Calculated properties

We ran DFT (PBEsol) on AlIn7P3As2Sb3 (space group Pm, #6) and found that its ΔH_f is -0.1 eV per atom. We ran DFT (PBEsol) on MgZnO2 (space group R-3m, #166) and found that its ΔH_f is -2.1 eV per atom. We ran DFT (PBEsol) on In5P4Sb (space group I-4m2, #119) and found that its ΔH_f is -0.2 eV per atom. We ran MACE-MPA-0 (machine-learned potential) on Li2Ag (space group R3m) and found that its ΔH_f is -0.1 eV per atom. We ran DFT-LDA on GeSb2Se2Te2 (space group R3m) (remark: doubtful: it includes the strain energy of another functional's geometry) and found that its ΔH_f is 0.0 eV per atom. When CdZn4Se5 (space group I-4m2, #119) is calculated with DFT (PBEsol) (remark: doubtful: it includes the strain energy of another functional's geometry), the ΔH_f is -0.6 eV per atom. We ran PET-OMAD-S+D3(BJ) (machine-learned potential) on Zn2In2S5 (space group P63mc, #186) and found that its ΔH_f is -0.7 eV per atom. When lithium metagermanate (space group Cmc21, #36) is calculated with DFT (PBE) (remark: doubtful: it includes the strain energy of another functional's geometry), the ΔH_f is -1.9 eV per atom. We ran DFT (PBEsol) on hafnium monosilicide (space group P63/mmc, #194) (remark: doubtful: it includes the strain energy of another functional's geometry) and found that its ΔH_f is -0.5 eV per atom. Measurements on HfSi (Pnma) find a formation enthalpy of -142.26 kJ/mol. We ran MACE-MPA-0 (machine-learned potential) on MgHg2S2Se (space group P3m1) and found that its ΔH_f is -0.5 eV per atom. We ran PBEsol+SOC on GeSb2STe3 (space group R3m, #160) (remark: doubtful: it includes the strain energy of another functional's geometry) and found that its ΔH_f is -0.1 eV per atom. We ran rSCAN on an atomically thin sheet of WMoS4 (remark: doubtful: it includes the strain energy of another functional's geometry) and found that its ΔH_f is -0.8 eV per atom. When In2AlGaSb4 (space group Pm, #6) is calculated with MS2 (remark: doubtful: it includes the strain energy of another functional's geometry), the ΔH_f is -0.1 eV per atom. We ran PBEsol+D3(BJ) on AlGaSb2 (space group Pmn21, #31) (remark: doubtful: it includes the strain energy of another functional's geometry) and found that its ΔH_f is 0.0 eV per atom. When Ta5NbAs2P4 (space group Cm, #8) is calculated with MACE-MPA-0 (machine-learned potential), the ΔH_f is -0.8 eV per atom. We ran optB88-vdW on Hf3TiO8 (space group Immm, #71) (remark: doubtful: it includes the strain energy of another functional's geometry) and found that its ΔH_f is -3.7 eV per atom. We ran DFT (PBE) on tungsten mononitride (space group P63mc, #186) (remark: doubtful: it includes the strain energy of another functional's geometry) and found that its ΔH_f is -0.1 eV per atom. Experiment gives WN (phase not stated) a formation enthalpy of -24 kJ/mol, or -0.124 eV/atom. When IrTe2 (space group C2/m) is calculated with DFT (PBEsol) (remark: doubtful), the ΔH_f is -0.3 eV per atom. When Co3Pt2Cu3Al8 (space group Pmm2, #25) is calculated with DFT-LDA (remark: doubtful: it includes the strain energy of another functional's geometry), the ΔH_f is -0.6 eV per atom. We ran BLYP on Ni3Al4 (space group C2/m, #12) (remark: doubtful: it includes the strain energy of another functional's geometry) and found that its ΔH_f is -0.5 eV per atom. When an atomically thin sheet of Sb3GaSe4Te2 (space group Cm, #8) (1 layer thick) is calculated with DFT-LDA, the ΔH_f is -0.2 eV per atom. When Cd2MgZnS2Se2 (space group Fmm2, #42) is calculated with DFT (r2SCAN) (remark: doubtful: it includes the strain energy of another functional's geometry), the ΔH_f is -1.0 eV per atom. When an atomically thin sheet of MgSn5O6 (space group Cm, #8) (1 layer thick) is calculated with r2SCAN+rVV10 (remark: doubtful: it includes the strain energy of another functional's geometry), the ΔH_f is -1.5 eV per atom. When CoCuSi4 (space group R-3m, #166) is calculated with MACE-MPA-0 (machine-learned potential), the ΔH_f is -0.1 eV per atom. When CaLi2 (space group I4/mmm, #139) is calculated with MACE-MPA-0 (machine-learned potential), the ΔH_f is 0.0 eV per atom. When CaLi2 (P63/mmc) is measured, the formation enthalpy is -8.1 kJ/mol (by solution calorimetry). When Sc2InAlN4 (space group C2/m) is calculated with DFT (PBE), the ΔH_f is -1.1 eV per atom. We ran DFT (PBE) on Sc3AlN4 (space group R-3m, #166) and found that its ΔH_f is -1.7 eV per atom. When Cd4S2TeSe (space group Pm, #6) is calculated with DFT-LDA, the ΔH_f is -0.5 eV per atom. We ran DFT (PBE) on YCo2Au2As2 (space group Pm) (remark: doubtful: it includes the strain energy of another functional's geometry) and found that its ΔH_f is -0.3 eV per atom. We ran PBE+D3 on Mg5CdO6 (space group C2/m, #12) (remark: doubtful: it includes the strain energy of another functional's geometry) and found that its ΔH_f is -2.4 eV per atom. When ZrSnS4 (space group Imma, #74) is calculated with DFT (PBE) (remark: doubtful: it includes the strain energy of another functional's geometry), the ΔH_f is -0.9 eV per atom. When ScAl2Ga3As6 (space group P31m) is calculated with DFT (PBEsol), the ΔH_f is -0.4 eV per atom.